PBEsol+SOC run on CdO3V (space group #62) finished: net magnetic moment μ = 0.2 μ_B/atom; vs measured: net moment 0.2 μB/atom (roughly, at 2 K, by SQUID magnetometry, on a polycrystal)
DFT-r2SCAN run on CoAg3Cu2 (space group C2/m) finished: net magnetic moment μ = 0.3 μ_B/atom
DFT-HSE06 run on Au4ScV (space group #123) finished: net magnetic moment μ = 0.4 μ_B/atom
MGGAC run on O3RuSr (space group #74) finished: net magnetic moment μ = 0.4 μ_B/atom; vs measured: O3RuSr (GdFeO3-type orthorhombic perovskite, Pnma): saturation moment per atom 0.32 μB (approximate)
vdW-DF run on Cl6IrLi2 (space group #148), sheet, layer count 2 (remark: doubtful: the smearing may have much effect on the result) finished: net magnetic moment μ = 0.1 μ_B/atom
DFT-HSE06 run on AgAuCoSn2(11-20) surface (space group #156), d_slab = 8.7 Å finished: net magnetic moment μ = 0.4 μ_B/atom
DFT-PBEsol run on Mn8Co4Si3Ge (space group P-43m) finished: net magnetic moment μ = 0.8 μ_B/atom
r2SCAN+rVV10 run on ordered Hf0.5Ti0.5VO4(010) surface (space group #65), d_slab = 9.9 Å finished: net magnetic moment μ = 0.2 μ_B/atom